CsHgAsSe3 in P21/c by r²SCAN+rVV10 -> mean atomic volume 32 Å³ per atom [lab value: volume 31.83 Å³/atom (296 K, diffraction)]
rhombohedral intermetallic Hf₂V₃Mn in R-3m by r²SCAN -> mean atomic volume 16 Å³ per atom
KCuPO4·H2O in P21/c by r²SCAN -> mean atomic volume 12 Å³ per atom [lab value: volume 11.99 Å³/atom (diffraction)]
YHf2Co9 in R-3m by r²SCAN -> mean atomic volume 14 Å³ per atom
orthorhombic intermetallic Ni₃Cu₂Ga₈ in Cmmm by r²SCAN -> mean atomic volume 14 Å³ per atom
Li6HfTi2N6 in P-3 by r²SCAN -> mean atomic volume 9 Å³ per atom
orthorhombic intermetallic Y₂FeIrAl₄ in Amm2 by r²SCAN -> mean atomic volume 19 Å³ per atom
trigonal zinc rhodium fluoride (ZnRhF₆) in P-31c by r²SCAN -> mean atomic volume 12 Å³ per atom